formula & symmetry & system & method & remark & result & measured \\
\hline
B1 calcium telluride & - & - & PBE0 & - & elastic stiffness constant C33 88.0 GPa; elastic stiffness constant C44 20.1 GPa; elastic stiffness constant C66 20.1 GPa & - \\
CaFeSi2O6 & C2/c, monoclinic & - & optB86b-vdW & - & cell parameter a 9.957 Å; lattice constant b 8.864 Å; c-axis length 5.193 Å; lattice angle β 103.53 deg & a = 9.843, b = 9.007, c = 5.24 Å (1.4 K, powder neutron diffraction, on the paper's own axes) \\
Cr5Ge3 & I4/mcm, tetragonal & - & r2SCAN+D4 & - & ΔEf -0.06 eV/atom & - \\
Cd2Re2O7 & Fd-3m, cubic & - & r2SCAN+D3 & - & longitudinal sound speed cl 5.84 km s⁻¹; transverse sound velocity vt 3.19 km s⁻¹; ΘD 461 K & Debye temperature = 458 K \\
Cu6Sn5 & C2/c, monoclinic & - & RPBE & - & elastic stiffness constant C33 113 GPa; elastic stiffness constant C44 26.8 GPa; elastic stiffness constant C66 31.5 GPa & - \\
rock-salt zirconium nitride & - & - & optB88-vdW & - & bulk modulus K 255 GPa & bulk modulus = 216 GPa (single crystal, from measured single-crystal elastic constants) \\
In6S7 & P21/m & - & r²SCAN & - & cohesive energy 3.39 eV/atom & - \\
aragonite-type barium carbonate & - & - & PET-MAD (a learned potential that was trained on r2SCAN), at its own relaxed structure and not DFT's & - & atomic volume 15.2 Å³/atom & volume = 15.23 Å³/atom (298 K, diffraction) \\
rubidium tetrachlorocuprate & Cmce, orthorhombic & - & vdW-DF3-opt2 & - & local spin moment on Cu 0.42 Bohr magnetons & - \\
orthorhombic silicon phosphide & Cmc21, orthorhombic & on the r2SCAN+rVV10 structure & r2SCANh & - & calculated VBM–CBM gap 1.92 eV & band gap = 1.71 eV \\
CaZn2P2 & P-3m1 & - & vdW-DF3-opt2 & - & atomic volume 18.9 Å³/atom & volume = 19.31 Å³/atom (diffraction) \\
zinc chromite & Fd-3m, cubic & - & HSEsol & - & elastic stiffness constant C33 302 GPa; elastic stiffness constant C44 99.3 GPa; elastic stiffness constant C66 99.3 GPa & - \\
9R-barium ruthenate & R-3m, rhombohedral & - & revTPSS & - & atomic volume 13.7 Å³/atom & volume = 13.78 Å³/atom (diffraction) \\
delta-vanadium nitride & - & - & r2SCAN+D3 & - & local spin moment on V 1.02 Bohr magnetons & - \\
zinc-blende AlP & F-43m & - & revPBE & without LO-TO splitting & maximum zone-center phonon frequency (no LO-TO splitting) 422 cm-1 & zone-centre TO phonon = 54.6 meV (300 K) \\
M-type hexaferrite SrFe12O19 & - & - & LDA & - & magnetization M 0.02 Bohr magnetons per atom & saturation moment per atom = 0.644 μB (magnetoplumbite) \\